Simulation summary

Formula, Symmetry, System, Method, Result, measured
hexagonal PtSn, -, "(10-10) facet, film 3.6 angstroms in thickness", PBEsol, average nearest-neighbor distance 2.638 angstrom; film thickness measured between the outermost atomic centers 1.864 angstrom; shortest interatomic distance 2.638 angstrom, -
Ba2ZrTiO6, Fm-3m, "Hf substituting for Zr, 1 in 4", r²SCAN, a 8.185 angstrom; ⟨d⟩ from the doped site to its 6 NNs 2.089 angstrom; ΔV_atom/V_atom -0.368 %, -
ilmenite-type LiNbO3, R-3, "(10-11) surface, 17.3 Å film", r2SCAN+D3(BJ), electron affinity 3.55 eV, LiNbO3 (R3c): electron affinity 1.5 eV
wurtzite MgTe, P63mc, "(10-10) surface, 8.0 Å film", HSE06@PBE, electron affinity 3.09 eV, -
In2GaSb3, "Imm2, no. 44", "(010) facet, film 6.9 angstroms in thickness", MACE-MPA-0 (machine-learned potential), surface energy γ 0.40 J/m^2, -
InAlNSb, R3m, -, PBE, E_f -0.05 eV atom⁻¹, -
C15 ZrV2, "Fd-3m, no. 227", "Hf dopant on a Zr site, 1 out of 8", optB86b-vdW, density of states within about 0.4 eV of the Fermi energy 1.847 states/eV per atom, -
La2WO6, "R-3, no. 148", "(11-20) facet, film 12.8 angstroms in thickness", r²SCAN, valence band maximum below the vacuum level 6.03 eV, -
zinc-blende TiC, F-43m, "(110) surface, 8.4 Å film", PBEsol, valence band maximum below the vacuum level 3.49 eV, -
Cs2GeCl6, "Fm-3m, no. 225", "(111) facet, film 5.9 angstroms in thickness", HSE06, valence band maximum below the vacuum level 7.55 eV, -
ReSTe, "F-43m, no. 216", -, PET-OMat-S (machine-learned potential), average volume per atom 21.8 Å³/atom, "volume 21.11 Å³/atom (296 K, diffraction)"
ordered SnZr0.5Ti0.5S4, "P2/m, no. 10", -, PBE+D3(BJ), average volume per atom 21.3 Å³/atom, -